Compound & Space group & Functional & Atomic volume [Å³ per atom] & lab value \\
\hline
LiPrSb & P4/nmm & r2SCAN & 25.4 & - \\
Cd$_2$SiO$_4$ & Pnma & r2SCAN & 15.5 & - \\
InTeS$_2$ & R$\bar{3}$m & r2SCAN & 25.6 & - \\
Ga$_3$ZnSc$_3$ & C2/m & r2SCAN & 18.8 & - \\
MoK$_2$F$_6$ & P$\bar{3}$m1 & r2SCAN+U & 15.1 & - \\
3R-NbSe2 & R3m & r2SCAN+rVV10 & 22.6 & volume = 21.62 Å³/atom (diffraction) \\
Nb$_3$AlN$_4$ & Pm$\bar{3}$m & PBEsol & 10.2 & - \\
Bi$_2$Au$_2$Ca$_3$ & Cmmm & PBEsol & 26.1 & - \\